Computed values

formula & space group & system & method & remark & computed bandgap energy [eV] & measured \\
\hline
Ru₂OBr₂Cl₄ & C2/m, monoclinic & - & DFT-HSE06 & - & 1.07 & - \\
CaB2H8 & C2 & - & DFT-HSE06 & - & 4.98 & - \\
Mg₂LaAsS₅ & P2₁, monoclinic & - & r2SCAN+rVV10 & - & 2.10 & - \\
Fe₄HfGe₂ & P4₂/mnm, tetragonal & - & DFT-r2SCAN & - & 0.00 & - \\
CuRhBaGe₂ & I4̄m2, tetragonal & - & r2SCAN+rVV10 & - & 0.00 & - \\
ZrMgCu₂S₄ & I4̄, tetragonal & - & DFT-HSE06 & - & 2.56 & - \\
MgBaSb₂ & Pnma, orthorhombic & - & DFT-HSE06 & without spin-orbit coupling & 0.00 & - \\
Ni₃NaTe₂O₁₂ & P3̄, trigonal & - & DFT-r2SCAN & - & 0.00 & - \\
ZrCa₂S₄ & Pbam, orthorhombic & - & DFT-HSE06 & - & 2.12 & - \\
TiCuLa₂O₆ & C2/c, monoclinic & - & DFT-HSE06 & - & 3.12 & - \\
NiAs2S4 & Pbam & - & r2SCAN+rVV10 & - & 0.34 & - \\
Mg3Rh2Sb4 & R3 & - & r2SCAN+rVV10 & - & 0.00 & - \\
MgB2O4 & I422 & - & DFT-HSE06 & - & 7.59 & - \\
IrIBr₂ & C2/m, monoclinic & NM calculation & r2SCAN+rVV10 & - & 1.41 & - \\
RhCo₂Li & P3m1, trigonal & - & DFT-r2SCAN & - & 0.00 & - \\
FeGa2 & I4/mmm & - & DFT-r2SCAN & - & 0.00 & - \\
Ir₂Ni₂S₅ & P2/c, monoclinic & - & r2SCAN+rVV10 & - & 0.53 & - \\
Sn₂GeAs₄ & C2/m, monoclinic & NM calculation & r2SCAN+rVV10 & - & 0.37 & - \\
Li4AgTiSi2O9 & P4mm & - & DFT-HSE06 & - & 2.23 & - \\
NiKC₁₃NF₄ & P1, triclinic & - & DFT-HSE06 & - & 0.29 & - \\
TlRbI₂Br₂ & C2/c, monoclinic & - & DFT-HSE06 & - & 2.32 & - \\
NbOsK₂O₆ & Fm3̄m, cubic & - & DFT-HSE06 & - & 0.45 & - \\
GeO₂ & C2/m, monoclinic & - & DD-RSH-CAM with spin-orbit coupling & - & 7.32 & GeO2 (rutile, P42/mnm): band gap 4.68 eV (10 K, optical absorption) \\
AlGaPd & P4/nmm, tetragonal & - & DFT-r2SCAN & - & 0.00 & - \\
MgS₂O₆F₂ & P3̄, trigonal & - & DFT-HSE06 & - & 8.36 & - \\
Mg6Sb3P & Ia-3 & - & DFT-HSE06 & - & 1.58 & - \\
CoBa₄S₅ & P2₁/m, monoclinic & - & DFT-r2SCAN & - & 0.20 & - \\
Sn₃O₂ & C2, monoclinic & - & r2SCAN+rVV10 & - & 0.00 & - \\
Zr₂GaCa₂N₅ & P3m1, trigonal & - & DFT-r2SCAN & - & 1.15 & - \\
OsSnNa₂O₆ & R3, rhombohedral & - & DFT-HSE06 & - & 1.82 & - \\
SnCo₂Br₆ & I4mm, tetragonal & - & DFT-HSE06 & - & 2.95 & - \\
Ti2FeCoSi & P1 & - & DFT-r2SCAN & - & 0.00 & - \\